1. cubic Al4ScY [No. 216]: PBEsol Hill-averaged Poisson ratio 0.197, longitudinal wave speed cL in a polycrystal 7.059 km s⁻¹, transverse acoustic velocity vT in polycrystalline form 4.337 km s⁻¹, θD from elastic constants 535.6 K
2. cubic AlPdRhZn [No. 216]: optB88-vdW density of electronic states g(E) within roughly 0.2 eV on either side of the Fermi level 0.454 states/eV per atom, average Fermi velocity 5.290 10⁵ m/s
3. corundum-type Ga2O3, +3% uniaxial deformation along [1-100]: r²SCAN static relative permittivity 15 [measured: Ga2O3 (alpha, corundum, R-3c): static permittivity 18.01 (film, along c, 300 K, infrared ellipsometry with LST relation)]
4. trigonal Cl6KMnSc [No. 149]: revPBE0 calculated bandgap 5.5 eV
5. tetragonal CaGa4Pt3 [No. 123]: r²SCAN resistivity ρ at 300 K 18 μΩ·cm
6. ZrTiZn2Cu2In2 [P-4m2]: LDA cell volume per atom 15 A^3/atom
7. rhombohedral Mg3Se5Zn2 [No. 166]: DD-r2SCANH calculated smallest direct gap 2.321 eV
8. triclinic In2P2S2Se5Te [No. 1]: PET-OMAD-S+D3(BJ) (machine-learned potential) arithmetic mean of the Voigt and Reuss shear moduli 13.68 GPa, isotropic Young's modulus in the Voigt–Reuss–Hill (VRH) scheme 35.36 GPa, highest phonon frequency at q = 0 for the cell used in the calculation 519.2 cm^-1, energy of mixing ΔE_mix (reference states: InPSSe3 and InPSTe3, both in space group P1) 7.289 meV per atom, Hill-averaged Poisson ratio 0.292, longitudinal wave speed cL in a polycrystal 3.099 km s⁻¹
9. Cu2CdSnSSe3 [Cm], +3% uniaxial strain along [010], other dimensions held: r²SCAN ⟨dNN⟩ 2.422 angstrom, shortest Cu–neighbor distance in the first coordination shell 2.304 angstrom, longest Cu bond length in the first coordination shell 2.499 angstrom
10. orthorhombic InMnNO [No. 26], at the lattice parameters of MgInNO: r²SCAN net magnetization 1.2 μB/atom
11. orthorhombic Al3As3Ga2Sb2 [No. 44], +3% (001) biaxial strain, out-of-plane dimension fixed: HSE06 calculated bandgap 1.2 eV
12. cubic AsCuRh [No. 216]: PET-OMat-S (machine-learned potential) bulk modulus 133 GPa
13. orthorhombic BaO6SrZr2 [No. 44]: PBEsol (remark: doubtful) harmonic average of the effective mass of holes over crystal directions 2.438 m_0
14. orthorhombic CuIrW2 [No. 65]: PBEsol longitudinal wave speed cL in a polycrystal 5.142 km s⁻¹, transverse acoustic velocity vT in polycrystalline form 2.695 km s⁻¹, θD from elastic constants 370.4 K
15. trigonal Be2P2Sr [No. 164]: PBEsol lowest zone-center optical phonon frequency (negative if imaginary) 120.6 cm^-1
16. trigonal O2Sn [No. 164]: rVV10 cell volume per atom 14 A^3/atom [measured: O2Sn (P42/mnm): volume 11.92 Å³/atom (diffraction)]
17. Hf2GaSb3 [P-4m2], at 3 GPa: HISS (remark: without LO-TO splitting) highest-frequency Γ mode without LO–TO splitting 212 cm^-1
18. tetragonal Hf2RuV [No. 123]: PBEsol (remark: not the ground state) calculated bandgap 0.0 eV
19. tetragonal CGePbSn [No. 115]: HSE06 enthalpy of formation 0.8 eV/atom
20. triclinic Ag2S3SeSiSr [No. 1]: PET-MAD-S 1.6 (machine-learned potential) bulk modulus 44 GPa
21. ferroelectric LiNbO3, biaxially strained by +1% in the (0001) plane: r²SCAN lowest zone-center optical phonon frequency (negative if imaginary) 150.9 cm^-1, mean high-frequency relative permittivity 4.879, isotropically averaged refractive index n(λ → ∞) 2.209, ne − no -0.073 [measured: unstrained LiNbO3 (R3c): electronic permittivity 4.5 (single crystal, at 1060 nm, square of refractive index at 1.06 um), refractive index 2.29 (at 633 nm, zero field), size of the birefringence 0.0898 (single crystal, at 650 nm)]
22. monoclinic AlAsBi3Ga3 [No. 6], at the lattice parameters of Ga3AlSb3As: TM density of electronic states g(E) within roughly 0.2 eV on either side of the Fermi level 0.059 states/eV per atom
23. tetragonal AlCoPtTi [No. 119]: LDA (remark: doubtful: it includes the strain energy of another functional's geometry) enthalpy of formation -0.8 eV/atom
24. InGa2AlSb4 [Amm2], -3% biaxial strain in the (100) plane, other dimensions held: LDA calculated smallest direct gap 0.235 eV
25. cubic Ba2O6SSr [No. 225]: PBEsol (remark: doubtful) harmonic average of the effective mass of holes over crystal directions 2.069 m_0
26. HfTiAu2 [P4mm]: TPSS calculated bandgap 0.0 eV
27. ScCl2Br [C2/m]: HSE06+D3 calculated bandgap 4.7 eV
28. tetragonal Br2ClInMg [No. 123]: PBEsol mean high-frequency relative permittivity 4.596, isotropically averaged refractive index n(λ → ∞) 2.144, ne − no 0.028
29. orthorhombic BaGa2Pd2Sn4Sr [No. 38]: PET-OMat-S (machine-learned potential) (remark: without LO-TO splitting) highest-frequency Γ mode without LO–TO splitting 190 cm^-1
30. rhombohedral Al4As3P [No. 160]: PBEsol (remark: without LO-TO splitting) highest-frequency Γ mode without LO–TO splitting 431 cm^-1
31. Ag2FeSiS4 [Fmm2]: PBEsol enthalpy of formation -0.3 eV/atom
32. InGa3As4 [Pmm2], -1% biaxial strain in the (010) plane: GFN1-xTB (tight binding) cell volume per atom 24 A^3/atom